Calculated properties

According to G₀W₀@r2SCAN, RbTaO2(OH)2 (No. 62) has a minimum direct gap from r²SCAN-based G₀W₀ of 5.34 eV and a minimum direct gap minus fundamental gap from G0W0 on top of r2SCAN of 0.16 eV. At the r2SCAN, for the best-conducting or the mean polarisation level, NaCuSb (No. 216) shows a lowest plasmon energy ħω_p (highest-conductivity or averaged polarization) of 2.29 eV. At the r2SCAN+rVV10 level, Pb2AcF7 (No. 160) shows a mean atomic volume of 15.9 A^3/atom. According to r2SCAN, CaGa2Ge2O8 (No. 2) has a formation energy per atom of -2.14 eV per atom. According to r2SCAN+D4, Zn3SCl4 (No. 119) has a formation energy per atom of -1.30 eV per atom. At the r2SCAN+rVV10 level, PbBrCl3 (C2/m) shows a low-frequency dielectric constant of 22.4. At the at 0 K, r2SCAN level, K2NbO3(OH) (No. 8) shows a largest clamped electro-optic coefficient of 77.28 pm/V, a maximum clamped electro-optic figure of merit n³r of 573.1 pm/V and a highest ratio of constant-strain n³r to relative permittivity along the field of 15.87 pm/V. At the PBEsol with the coupling to phonons level, CaAu2 (No. 139) shows a Sommerfeld constant γ of 3.41 mJ/(mol K²). At the r2SCAN+rVV10 with independent particles and HSE06's gap, at long wavelengths level, SnNbCl7 (No. 8) shows a long-wavelength birefringence in the independent-particle approximation of 0.459 and an independent-particle refractive index in the long-wavelength limit of 2.23. According to r2SCAN, Li2Th(CN2)3 (No. 151) has a mean atomic volume of 12.9 A^3/atom. According to Boltzmann equation in PET-MAD, on a structure that the potential relaxed and DFT didn't, Na2WO4 (Fd-3m) (temperature: 300) has a mean LTC at 300 K (phonon Boltzmann equation, machine-learned force field) of 2.53 W/(m·K), a κph at 300 K along the most thermally conductive direction, from the BTE using a machine learning potential (MLP) of 2.53 W/(m·K), a lowest principal lattice thermal conductivity (LTC) at 300 K from a phonon BTE calculation with a machine learning potential (MLP) of 2.53 W/(m·K), a κL,max/κL,min at 300 K (MLIP, BTE) of 1.00, an orientation-averaged phonon thermal conductivity at 300 K excluding phonon-isotope scattering (BTE with MLIP force constants) of 2.57 W/(m·K) and a MLIP-BTE average phonon linewidth normalized by frequency at 300 K of 3.3 %. According to the Wannier-Mott model (on r2SCAN's masses and permittivity), aluminium nitride (No. 225) has an excitonic binding energy EB from the Mott–Wannier model of 0.131 eV and a Wannier exciton Bohr radius aX of 11.6 Å. According to an independent-particle absorption spectrum (r2SCAN, shifted to HSE06's gap), α-SnO (P4/nmm) has a Δn(589 nm) of 0.284, a refractive index at a wavelength of 589 nm of 2.85 and a computed optical absorption edge minus bandgap of 2.11 eV. Measurements on it find a refractive index of 2.78 (at 589 nm). At the r2SCAN+rVV10 level, oxovanadium(V) phosphate (No. 129) shows a mean atomic volume of 11.4 A^3/atom. Measurements on VO(PO4) (Pnma) find a volume of 11.87 Å³/atom (diffraction). At the vdW-DF3-opt2 level, InSnTeI (No. 31) shows a net magnetic moment μ of 0.00 μB per atom. At the DD-r2SCANH with spin-orbit coupling level, AlRhO3 (No. 194) shows a difference between the lowest direct and fundamental band gaps (E_dir − Eg) in DD-r2SCANH of 0.01 eV.